DFT results

| compound | symmetry | case | functional | remark | result | experimental value |
|---|---|---|---|---|---|---|
| SiO₂ with ATO topology at 325 K and 2 bar | - | 10% CF₄ in N₂, desorption at 0.02 bar | VASP (rev-vdW-DF2) | - | adsorption working capacity 0.398 mmol/g | - |
| MgBa₂PoO₆ | Fm3̄m, #225 | - | r2SCAN+rVV10 | - | net magnetization 0.00 μ_B/atom | - |
| Rh₃Ru₃Cs₂P₅ | I4̄m2, #119 | - | r2SCAN+rVV10 | - | net magnetization 0.00 μ_B/atom | - |
| Ge:Ga ([Ga] = 10^19.8 cm⁻³) grown at 900 °C | - | - | VASP (PBEsol) | in holes, at the solubility limit | base-10 logarithm of the doping limit per cm³ 20.96 | - |
| PbCl2 | P-3m1 | - | HSE06+D3 | - | net magnetization 0.00 μ_B/atom | - |
| Rb2BeGeO4 | I-4 | - | r²SCAN | - | stabilisation energy of the self-trapped hole relative to the delocalised hole 0.63 eV; single-particle level of the hole polaron measured from the VBM 1.77 eV | - |
| LiNbO3-type zinc metastannate | - | - | r2SCAN+rVV10 | - | enthalpy of formation -1.81 eV atom⁻¹ | - |
| Ru₃ThSi₂ | P6/mmm, #191 | - | r2SCAN+rVV10 | - | D_calc 10.08 g/cm^3; E_hull (compound itself excluded from the hull) 58 meV per atom; E_coh per atom 6.78 eV atom⁻¹; electronic density of states at the Fermi level N(E_F) 0.52 per eV per atom | - |
| zirconium nitride fluoride (ZrNF) | Pnma, #62 | - | r2SCAN+D4 | - | D_calc 5.75 g/cm^3; E_hull (compound itself excluded from the hull) 35 meV per atom | - |
| Pb₂TeSe | R3̄m, #166 | - | HSE | - | calculated band-gap energy 0.94 eV | PbSe0.5Te0.5 (alloy, Fm-3m): band gap = 0.3 eV (300 K, optical gap) |
| tetragonal CsPb2Cl5 | I4/mcm | - | r2SCAN+rVV10 | - | average volume per atom 29.6 Å³/atom | volume = 30.19 Å³/atom (223 K, diffraction) |
| Rh₂CaSi₂ | I4/mmm, #139 | (001)-oriented surface, same orientation, cut at a different position | r2SCAN+rVV10 | - | γ_surf 1.55 J m-2 | - |
| Ba3ErRhO6 | R-3c | - | a learned potential, on slabs that it relaxed and DFT didn't | - | mean surface energy γ of the equilibrium morphology (slabs relaxed by ML force field, not by DFT) 1.19 J m-2; percentage area of the dominant form in the equilibrium habit, from slabs optimised with a machine-learned interatomic potential and not DFT 53 %; Wulff shape flatness (MLIP-relaxed slabs, no DFT relaxation) 1; elongation of the equilibrium crystal shape from slabs relaxed with a machine-learned potential rather than DFT 1.61; Wulff shape sphericity (MLIP-relaxed slabs, no DFT relaxation) 0.92 | - |
| AcSi2 | P6/mmm | (10-11) surface | GGA-PBE | - | γ_surf 0.64 J m-2 | - |
| thallium oxyfluoride (TlOF) | P4̄3m, #215 | - | r²SCAN | - | D_calc 9.81 g/cm^3; E_coh per atom 3.22 eV atom⁻¹; electronic density of states at the Fermi level N(E_F) 0.06 per eV per atom | TlOF (cubic, I213): density = 9.9 g/cm³ |
| LaScPt | I4/mmm | - | BEEF-vdW | - | D_calc 8.29 g/cm^3; electronic density of states at the Fermi level N(E_F) 1.06 per eV per atom | - |
| Ta2VO6(AsO4) | P21/c | - | r2SCAN+rVV10 | - | calculated direct band gap 3.09 eV | - |
| HfSiAs | P4/nmm, #129 | - | GGA-PBEsol | - | D_calc 9.03 g/cm^3; electronic density of states at the Fermi level N(E_F) 0.32 per eV per atom | - |
| BeRh₂Te | P4/nmm, #129 | - | GGA-PBE | - | average volume per atom 18.2 Å³/atom | - |
| YSiTe | P4/nmm, #129 | - | r2SCAN+D4 | - | average volume per atom 24.5 Å³/atom | - |
| ThSiS | I4/mmm, #139 | - | r2SCAN+rVV10 | - | net magnetization 0.00 μ_B/atom | - |
| RhSr | P6₃/mmc, #194 | (101̄0)-oriented surface | r²SCAN | - | work function 2.10 eV | - |
| TaZrGaO₆ | P4₂nm, #102 | - | PBE+D3 | - | enthalpy of formation -2.75 eV atom⁻¹ | - |
| InLiSiO₄ olivine | - | - | r2SCAN+rVV10 | - | enthalpy of formation -2.54 eV atom⁻¹ | - |
| ErNa₂I₄F | Immm, #71 | - | r²SCAN | - | average volume per atom 37.5 Å³/atom | - |
| Gd3Ni | Pnma | interstitial H | r²SCAN | - | binding energy (BE) of one additional H atom 0.91 eV; V(host + one H atom) − V(host) -1.7 Å³; change in total cell magnetisation on addition of one hydrogen atom -0.53 Bohr magnetons | - |
| hafnium nitride chloride (HfNCl) | R3̄m, #166 | - | HSE | - | calculated band-gap energy 3.20 eV | band gap = 3.5 eV (β, indirect, approximate) |
| BeAcSi | I4₁md, #109 | - | GGA-PBEsol | - | average volume per atom 21.5 Å³/atom | - |
| Si-doped Ge(001) with +1.5% applied strain in Sb ambient (Δμ_Sb = −0.04 eV) | - | - | VASP (PBE) | - | γ 0.253 J m-2; potential for clearing -0.641 eV; mean surface stress ⟨f⟩ 0.376 N/m; distance in chemical potential to a phase boundary 0.60 eV; energy change on segregation 0.0579 eV | - |
| pyrochlore yttrium dititanate | - | - | r²SCAN | - | D_calc 4.98 g/cm^3; E_hull (compound itself excluded from the hull) 9 meV per atom; E_coh per atom 7.05 eV atom⁻¹ | density = 5030 kg/m³ |
| Pd3Pb4 | P-3m1 | - | r2SCAN+rVV10 | - | enthalpy of formation -0.20 eV atom⁻¹ | - |
| SnSe with 10^18.55 sodium dopant atoms per cubic centimetre, synthesized at 300 °C with the anion share set to 1 | - | - | VASP (PBEsol with hybrid band edges) | an upper limit | log10(compensating charge concentration [cm^-3]) 12 | - |